Simulation summary

GFN1-xTB (tight binding) predicts that a neutral Ge-on-C antisite (GeC) in Ge₂SiC in P3m1 (simulation box of 36 atoms) has a density of states within about 0.4 eV of the Fermi level of 0.226 states/eV per atom. BLYP gives a neutral Ti-on-Ta antisite (TiTa) in Ta₃TiC₄ in Pm-3m (simulation box of 32 atoms) (remark: doubtful) a density of states within about 0.4 eV of the Fermi level of 0.324 states/eV per atom. LAK predicts that Mn at the Re position (MnRe) in Re₂Al in I4/mmm (1 of 18 replaced) has a density of states within about 0.4 eV of the Fermi level of 0.442 states/eV per atom. rVV10 predicts that a neutral vacancy on the W sublattice (VW) (next to 2 Se, 4 Te and 2 W) in W₂Mo₂SeTe₇ in Pm (simulation box of 24 atoms) has a density of states within about 0.4 eV of the Fermi level of 0.520 states/eV per atom. r2SCAN predicts that Pb at the Ga position (PbGa) (site 1 of 2) in GeGa₂Sb₂Te₇ in P3m1 (1 of 8 replaced) has a density of states within about 0.4 eV of the Fermi level of 0.365 states/eV per atom. PBEsol predicts that Ti₅RuAl₁₀ in P4mm has a density of states within about 0.4 eV of the Fermi level of 0.534 states/eV per atom. PBE gives iridium oxide (IrO₂) in P4₂/mnm a density of states within about 0.4 eV of the Fermi level of 0.484 states/eV per atom. r2SCAN predicts that Sc substituting for Ta in TaMo in Cmmm (1 in 16) has a density of states within about 0.4 eV of the Fermi level of 0.744 states/eV per atom. r2SCAN gives Na₂CdPb in F-43m a density of states within about 0.4 eV of the Fermi level of 0.142 states/eV per atom. LDA gives SnPtS₂Se₂ in P-3m1 a density of states within about 0.4 eV of the Fermi level of 0.167 states/eV per atom. PBE predicts that Zr at the La position (ZrLa) (15-fold site) in lanthanum monosilicide (LaSi) in Cmcm (doped with 25% zirconium) has a density of states within about 0.4 eV of the Fermi level of 0.703 states/eV per atom. r2SCAN gives Ge at the Ni position (GeNi) in PtNiCuAl₃ in R3m (1 of 4 replaced) a density of states within about 0.4 eV of the Fermi level of 0.414 states/eV per atom. PBE predicts that PtAs2 in P-3m1 has a density of states within about 0.4 eV of the Fermi level of 0.429 states/eV per atom. GFN1-xTB (tight binding) predicts that SnGe7 in Pmm2 has a density of states within about 0.4 eV of the Fermi level of 0.063 states/eV per atom. PBEsol predicts that W₂Co₂BP in Pmn2₁ has a density of states within about 0.4 eV of the Fermi level of 0.618 states/eV per atom. PBEsol predicts that a neutral vacancy on the C sublattice (VC) in HfZr₂CN₂ in P-3m1 (simulation box of 24 atoms) has a density of states within about 0.4 eV of the Fermi level of 0.286 states/eV per atom. PBEsol predicts that Zr2W3Ti3Si8 in Pmm2 has a density of states within about 0.4 eV of the Fermi level of 0.564 states/eV per atom. rev-vdW-DF2 predicts that SnPtS₂Te₂ in P2/m has a density of states within about 0.4 eV of the Fermi level of 0.297 states/eV per atom. PBEsol gives Si at the Sb position (SiSb) in CuPt-ordered In₂AsSb in R3m (1 of 7 replaced) a density of states within about 0.4 eV of the Fermi level of 0.141 states/eV per atom. r2SCAN gives a neutral Co vacancy in Heusler Co2MnGa in Fm-3m (32-atom cell) a density of states within about 0.4 eV of the Fermi level of 0.727 states/eV per atom, a spin polarisation near the Fermi level of 4.16 %, a net spin moment of the cell of 36.02 μB and a largest spin moment on one atom of 3.147 μB. PBE+rVV10L gives a neutral O vacancy (site 3 of 3) in Ru3IrO8 in C2/m (24-atom cell) a density of states within about 0.4 eV of the Fermi level of 0.606 states/eV per atom. PBE gives CoAl₄ in R-3m a density of states within about 0.4 eV of the Fermi level of 0.533 states/eV per atom, a spin polarisation near the Fermi level of -15.34 % and a largest spin moment on one atom of 0.626 μB. LDA predicts that TaMoS₃Se in P3m1 (remark: doubtful) has a density of states within about 0.4 eV of the Fermi level of 0.349 states/eV per atom. r2SCAN predicts that TiHf₂NbSi₄ in Pmmm has a density of states within about 0.4 eV of the Fermi level of 0.470 states/eV per atom. PBEsol gives Ga3AsN2 in I-4m2 a density of states within about 0.4 eV of the Fermi level of 0.092 states/eV per atom. r2SCAN predicts that Ti at the Sc position (TiSc) in ScZrGa₂Ge₂ in C2 (1 of 6 replaced) has a density of states within about 0.4 eV of the Fermi level of 0.400 states/eV per atom. PBE gives Ag5CuSn2 in Pm a density of states within about 0.4 eV of the Fermi level of 0.257 states/eV per atom. PBEsol gives MnFeO₃ in R3c (remark: not the ground state) a density of states within about 0.4 eV of the Fermi level of 0.676 states/eV per atom, a spin polarisation near the Fermi level of -49.49 % and a largest spin moment on one atom of 3.689 μB. PBE gives TaW₂ in Fmmm (biaxially strained by -1.2% in the (001) plane ({110} in cubic notation)) a density of states within about 0.4 eV of the Fermi level of 0.492 states/eV per atom. optB88-vdW gives As at the Se position (AsSe) (site 5 of 5) in Pt₄SSe₇ in Pm (doped with 14.3% arsenic) a density of states within about 0.4 eV of the Fermi level of 0.246 states/eV per atom. PBE predicts that Sb at the Ge position (SbGe) in YAl₂Ge₂ in P-3m1 (1 of 12 replaced) has a density of states within about 0.4 eV of the Fermi level of 0.321 states/eV per atom. PBE gives C15 LuFe₂ a density of states within about 0.4 eV of the Fermi level of 0.938 states/eV per atom, a spin polarisation near the Fermi level of -9.77 % and a largest spin moment on one atom of 1.804 μB. In experiments on it, the ordered moment is 1.7 μB (for Fe, by neutron diffraction).